When HfW2MoS8 (P-6m2) is calculated with DFT-LDA, the calculated E_gap is 0.00 eV.
When ScGe2BiSe5 (P3m1) is calculated with HSE06 hybrid DFT, the calculated E_gap is 0.00 eV.
We ran HSE06 hybrid DFT on Pb2ZrSnO6 (P4mm) and found that its calculated E_gap is 3.56 eV.
When Na3AgO (Pm-3m) is calculated with DFT (PBEsol), the calculated E_gap is 0.30 eV.
When GaP (R-3m) (+0.5% equibiaxial strain in (11-20)) is calculated with r2SCAN meta-GGA, the calculated E_gap is 0.97 eV. Experimentally, GaP (F-43m) has a band gap of 2.24 eV (p-type).
We ran DFT (PBEsol) on sinoite (Si2N2O) (-1.2% equibiaxial strain in (001)) and found that its calculated E_gap is 5.11 eV.
We ran HSE06 hybrid DFT on a 2D sheet of CrOCl and found that its calculated E_gap is 3.43 eV.
When ordered Si0.5Ge0.5 (I-4m2) (-2.4% biaxial (001) strain at constant perpendicular cell length) is calculated with GLLB-SC, the calculated E_gap is 0.60 eV. Experimentally, Si0.5Ge0.5 (alloy, amorphous) has an optical gap of 1.43 eV (film, hydrogenated a-Si,Ge:H, about 50 at.% Ge, magnetron sputtered, Tauc plot).
We ran DFT (PBE) on SrZnS2 (R-3m) and found that its calculated E_gap is 1.94 eV.
We ran HSE06@PBE on ordered In0.5Ga0.5P0.5As0.5 (R3m) (+0.5% equibiaxial strain in (0001)) and found that its calculated E_gap is 0.64 eV.
We ran DFT-LDA on ordered Sc0.625Al0.375N (R-3m) (under 8 GPa pressure) and found that its calculated E_gap is 0.24 eV.
We ran LAK on Heusler TiCo2Sn (Fm-3m) (at 3 GPa) and found that its calculated E_gap is 0.00 eV.
When GaAl3N4 (Pm) (Pm order with 33% unlike pairs) is calculated with HSE06@PBE, the calculated E_gap is 4.87 eV. When GaAl3N4 (alloy, P63mc) is measured, the band gap is 5.2 eV (film, doped, 295 K, photoluminescence).
We ran DFT (PBE) on HfSnO4 (Pmn21) (at 20 GPa) and found that its calculated E_gap is 3.21 eV.
We ran PBE+D3 on CdAs2 (I4122) and found that its calculated E_gap is 0.31 eV. In experiments on it, the band gap is 1.0 eV (tetragonal).
We ran DFT (PBE) on Si3GeSn2 (I-4m2) and found that its calculated E_gap is 0.20 eV.
We ran DFT (PBE) on ordered inverse spinel Mg2TiO4 (-3% equibiaxial strain in (001)) and found that its calculated E_gap is 3.54 eV.
We ran GFN1-xTB (tight binding) on W4S3Se4Te (P3m1) and found that its calculated E_gap is 0.77 eV.
We ran PBE0@PBE on NaLaZr2O6 (Fm-3m) and found that its calculated E_gap is 5.37 eV.
When monoclinic InSe (C2/m) is calculated with LDA (VWN), the calculated E_gap is 0.46 eV. In the lab, InSe (phase not stated) shows a band gap of 1.3 eV (300 K).
When ordered Sn0.75Ge0.25O2 (I-42m) is calculated with HSE06@PBE, the calculated E_gap is 2.20 eV.
When tetragonal CsO2 (+2% biaxial (001) strain at constant perpendicular cell length) is calculated with DFT (PBEsol), the calculated E_gap is 0.00 eV.
We ran HSEsol on YGaAl2N4 (P3m1) (uniaxial [0001] strain of -3%) and found that its calculated E_gap is 3.14 eV.
When Ge2SeSO6 (Pm) is calculated with HSE06@PBE, the calculated E_gap is 3.83 eV.
When matlockite (PbFCl) (P4/nmm) (-3% biaxial strain in the (100) plane) is calculated with HSE06@PBE, the calculated E_gap is 4.44 eV. Measurements on unstrained PbFCl (P4/nmm) find an optical gap of 4.59 eV (single crystal, transmission edge).
When ordered In0.25Ga0.5Al0.25As (Cm) is calculated with DFT-LDA, the calculated E_gap is 0.38 eV.
When Fe3SSe2 (Cmcm) (on the lattice of Cu3SSe2) is calculated with HSE06 hybrid DFT, the calculated E_gap is 0.00 eV.
When AuNi2Sn (Fm-3m) (fixed PdNi2Sn cell) is calculated with DFT (PBE), the calculated E_gap is 0.00 eV.
We ran DFT (PBE) on ordered Hf0.5Ti0.5Sb0.5P0.5 (P-3m1) (P3m1 atomic arrangement with 10% mixed pairs) and found that its calculated E_gap is 0.00 eV.
When CsTlCl3 (Fm-3m) is calculated with DFT (PBEsol), the calculated E_gap is 0.98 eV. In experiments on CsTlCl3 (perovskite), the optical gap is 2.5 eV (approximate).
We ran LAK on hexagonal CdSe (uniaxial [0001] strain of +3%) and found that its calculated E_gap is 1.14 eV. As measured, unstrained CdSe (hexagonal, P63mc) has a band gap of 1.74 eV.
We ran DFT (PBE) on ordered Sc0.6In0.2Ga0.2N (I4mm) and found that its calculated E_gap is 0.51 eV.